Calculated properties

Ga₄Ni₄Eu₃ (I4̄3m, cubic) was studied in PBE, where its highest magnetic moment on any atom equals 6.70 μ_B, its Js equals 1.15 T, its abs(P(EF)) equals 32 % and its min(E_non-FM) − EFM equals 2 meV per magnetic atom.
InKCs₂Br₆ (Fm3̄m, cubic) was studied in r²SCAN+rVV10, where its formation energy per atom equals -1.66 eV/atom.
Be₆NiBC₂ (I4/mmm, tetragonal) (NSP calculation) was studied in r2SCAN, where its K0 equals 200 GPa.
Al₃Pd₂Sm (P6/mmm, hexagonal) was studied in PBE, where its formation energy per atom equals -0.85 eV/atom.
CdSO₃ (Pnma, orthorhombic) was studied in r2SCAN, where its density equals 4.91 g cm⁻³, its E_hull (compound itself excluded from the hull) equals 109 meV atom⁻¹ and its cohesive energy per atom equals 3.86 eV/atom.
Within r²SCAN+rVV10, FeTe (I-4m2) is found to have a total magnetic moment per atom of 0.00 μB/atom.
In the lab, TiOCl (Pmmn) shows an optical gap of 2.0 eV (at an unstated temperature, by optical spectroscopy). FeOCl-type TiOCl was studied in HSE06, where its calculated bandgap equals 2.37 eV.
CrNaKO₄ (P3̄, trigonal) was studied in r2SCAN, where its volume equals 16.6 A^3/atom.
When ZrCaO3 (Pnma) is measured, the volume is 12.87 Å³/atom (diffraction). Within r2SCAN, orthorhombic ZrCaO₃ (Pnma, orthorhombic) is found to have a volume of 12.9 A^3/atom.
RhLaS₃ (Pnma, orthorhombic) was studied in HSE06, where its volume equals 19.3 A^3/atom.
WGdRa₂O₆ (Cmc2₁, orthorhombic) was studied in r²SCAN+U, where its volume equals 16.1 A^3/atom.
ordered MgAl₂Te₁.₅S₂.₅ (P1, triclinic) was studied in r2SCAN, where its formation energy per atom equals -1.10 eV/atom.